Simulation summary

Task: estimate the DFT (r2SCAN) result for tetragonal Mg₂SnGeN₄ (space group I4̄, no. 82).
Answer: hole mass (harmonic mean over directions) 0.529 m_e

Task: estimate the PBEsol+SOC result for monoclinic RbSnH (space group P2₁/m, no. 11).
Answer: bulk modulus 14 GPa

Task: estimate the DFT (LDA) result for monoclinic KMgCuSe₂ (space group P2/c, no. 13).
Answer: formation energy -0.89 eV/atom

Task: estimate the r2SCAN+D4 result for trigonal AgC2N3 (space group P3121) (+3% uniaxial strain along [1-100]) (remark: without LO-TO splitting).
Answer: highest zone-center phonon frequency 2404 cm-1

Q: What does LDA+SOC give for rhombohedral Mo₂TiTe₆ (space group R3̄, no. 148)?
A: The density of states within about 0.2 eV of the Fermi level is 0.553 states/eV per atom.

Task: estimate the PBEsol+DMFT result for trigonal NbVS₃Te (space group P3m1, no. 156).
Answer: largest lasting moment of a d shell in the paramagnet 0.661 μB, largest instantaneous moment of a d shell 1.931 μB and mass enhancement of the quasiparticles 1.481

Task: estimate the PET-MAD-S 1.6 (machine-learned potential) result for tetragonal Zr₆Ti₄MgAg (space group I4/mmm, no. 139) (remark: doubtful: it relaxed to a cell whose proportions differ from the given one's by over 8%).
Answer: elastic constant C44 46.90 GPa and Poisson's ratio (Hill average) 0.370

Q: What does DFT-PBEsol give for rhombohedral TlPbTeI (space group R3m, no. 160) (remark: doubtful)?
A: The static dielectric constant is 29.5.

Task: estimate the r2SCANh+SOC result for monoclinic PbAg₂SiSTe₃ (space group Cm, no. 8).
Answer: computed smallest direct gap 1.263 eV

Task: estimate the DD-r2SCANH result for tetragonal Cs₄Li₄PoTe₃ (space group I4mm, no. 107).
Answer: computed smallest direct gap 3.780 eV

Q: What does DFT-PBEsol give for wurtzite ZnO (space group P63mc) (-2.4% biaxial strain in the (10-10) plane)?
A: The volume is 11.5 Å³/atom.
Experiment gives unstrained ZnO (P63mc) a volume of 11.90 Å³/atom (293 K, diffraction).

Q: What does DFT-PBEsol give for trigonal BaLaIr (space group P3m1, no. 156)?
A: The density of states within about 0.2 eV of the Fermi level is 0.474 states/eV per atom, the mean Fermi velocity is 3.793 10⁵ m/s, the shear modulus (Hill average) is 9.21 GPa, the Young's modulus (Hill average) is 24.25 GPa, the elastic constant C11 is 55.80 GPa and the elastic constant C12 is 20.90 GPa.

Task: estimate the DFT-PBEsol result for orthorhombic BaBi₂O₄ (space group Cmcm, no. 63).
Answer: transverse speed of sound in a polycrystal 2.079 km/s and elastic Debye temperature 270.2 K

Q: What does DFT-PBEsol give for tetragonal LaSi₂NbO₈ (space group I4̄m2, no. 119)?
A: The shear modulus (Hill average) is 67.73 GPa, the Young's modulus (Hill average) is 181.2 GPa, the elastic constant C11 is 337.2 GPa, the elastic constant C12 is 52.31 GPa and the elastic constant C13 is 123.6 GPa.

Q: What does DFT-PBEsol give for Ag (uniaxial ε_[110] = +2%, ε⊥ = 0)?
A: The phonon-limited resistivity at 300 K is 1.8 μΩ cm.
As measured, unstrained Ag (fcc, Fm-3m) has a resistivity of 1.62 μΩ cm (293 K).

Task: estimate the DFT-PBEsol result for Mg2ZnCd2S2Te3 (space group Cm).
Answer: mean electron effective mass 0.13 m_e